Computed values

[PBEsol] TiRuTe (space group F4̄3m), (110) facet, 8.6 Å slab: surface energy per unit area = 1.5 J/m2
[PBE] ferroelectric LiNbO3 (space group R3c), (11-20) surface, 5.1 Å film: E_vac − E_CBM = 2.8 eV; vs observed: LiNbO3 (R3c): electron affinity 1.5 eV
[r2SCAN] Heusler TiRu2Al (space group Fm-3m), (110) surface, 8.5 Å film (remark: doubtful: it includes the strain energy of another functional's geometry): surface energy per unit area = 2.5 J/m2
[PBEsol] Ruddlesden-Popper Ba₂ZrS₄: unit-cell edge length a = 4.934 angstrom, lattice constant c = 15.66 angstrom, volumetric mass density = 4.305 g/cm^3, mean distance to the closest neighbouring atom = 2.662 angstrom, shortest interatomic distance = 2.467 angstrom; vs observed: a = 4.854, c = 15.911 Å (single crystal, 100 K, single-crystal X-ray diffraction)